DFT results

GeSi3 [R3m]
functional: r2SCAN meta-GGA
remark: without LO-TO splitting
top optical phonon: 500 cm⁻¹
measured: Si0.75Ge0.25 (diamond-type random alloy, Fd-3m): highest zone-centre phonon 502 cm⁻¹ (film, 300 K, Raman scattering)

InGaAl2N4 [Pm]
functional: r2SCAN meta-GGA
remark: without LO-TO splitting
top optical phonon: 739 cm⁻¹

trigonal TiWS3Se [P3m1, trigonal]
functional: GFN1-xTB (tight binding)
remark: doubtful: it relaxed to a cell whose proportions differ from the given one's by over 8%; without LO-TO splitting
top optical phonon: 434 cm⁻¹

trigonal ScBN2 [P3m1, trigonal]
functional: PET-OMAD-S (machine-learned potential)
remark: without LO-TO splitting
top optical phonon: 1045 cm⁻¹

B2 MgAu [Pm-3m]
functional: PET-MAD-S 1.6 (machine-learned potential)
remark: without LO-TO splitting
top optical phonon: 197 cm⁻¹

orthorhombic ordered Cd0.5Zn0.5Se0.5Te0.5 [Pmm2, orthorhombic]
functional: DFT (PBE)
remark: without LO-TO splitting
top optical phonon: 173 cm⁻¹

YCu [Pm-3m]
functional: optB86b-vdW
remark: without LO-TO splitting
top optical phonon: 145 cm⁻¹

orthorhombic Sr2CaZr3O9 [Cmmm, orthorhombic]
functional: SevenNet-0 (machine-learned potential)
remark: without LO-TO splitting
top optical phonon: 816 cm⁻¹

trigonal ordered In0.25Ga0.75Te0.5Se0.5 [P3m1, trigonal], -2.4% biaxial strain in the (0001) plane, other dimensions held
functional: SevenNet-0+D3(BJ) (machine-learned potential)
remark: without LO-TO splitting
top optical phonon: 278 cm⁻¹

zincblende aluminium arsenide, -0.75% biaxial strain in the (001) plane
functional: DFT (PBE)
remark: without LO-TO splitting
top optical phonon: 350 cm⁻¹
measured: unstrained AlAs (zinc blende, F-43m): highest zone-centre phonon 363 cm⁻¹ (Raman)

tetragonal SrZnF4 [P4/mmm, tetragonal]
functional: DFT (PBEsol)
remark: without LO-TO splitting
top optical phonon: 421 cm⁻¹

orthorhombic Cd3CS [Pmmm, orthorhombic]
functional: DFT-LDA
remark: without LO-TO splitting
top optical phonon: 764 cm⁻¹

rocksalt indium(III) nitride, on the lattice of HfN
functional: DFT (PBEsol)
remark: without LO-TO splitting
top optical phonon: 381 cm⁻¹
measured: InN (F-43m): highest zone-centre phonon 457 cm⁻¹ (film, Raman scattering)

hexagonal InScSe3 [P6_3/mmc, hexagonal]
functional: PW91
remark: without LO-TO splitting
top optical phonon: 295 cm⁻¹

rhombohedral InGaNAs [R3m, rhombohedral]
functional: DFT (PBE)
remark: without LO-TO splitting
top optical phonon: 464 cm⁻¹

tetragonal RuCoB2 [I-4m2, tetragonal]
functional: PET-OMat-S (machine-learned potential)
remark: without LO-TO splitting
top optical phonon: 701 cm⁻¹